First-principles data

PET-OMat-S (machine-learned potential) predicts that alpha-AuTi has a volume of 17.1 Å³ per atom. Experimentally, AuTi (Pm-3m) has a volume of 17.23 Å³/atom (diffraction).

SevenNet-l3i5 (machine-learned potential) predicts that Nb3Rh (space group Pm-3n) has a volume of 17.5 Å³ per atom. In the lab, it shows a volume of 16.73 Å³/atom (diffraction).